Computed values

Crystal	Space group	Case	Method	Result	measured
AgCN	R3m	+1% biaxial strain in the (11-20) plane	HSE06+D3	unit-cell parameter a 6.356 Å; lattice parameter c 5.290 Å; crystal density 3.633 g/cc; mean nearest-neighbour distance 1.456 Å; shortest center-to-vertex distance in the C coordination polyhedron 1.161 Å; longest C–neighbour distance in the first coordination sphere 1.161 Å	unstrained AgCN (R3m): a = 5.99, c = 5.26 Å (295 K), density 3.95 g/cm³ (given as specific gravity)
CsKTeSe	P3m1	+1.2% uniaxial strain along [11-20]	HSE06 hybrid DFT	unit-cell parameter a 5.582 Å; lattice parameter c 6.686 Å; crystal density 3.456 g/cc; mean nearest-neighbour distance 3.087 Å; shortest center-to-vertex distance in the Te coordination polyhedron 2.588 Å; longest Te–neighbour distance in the first coordination sphere 2.588 Å	-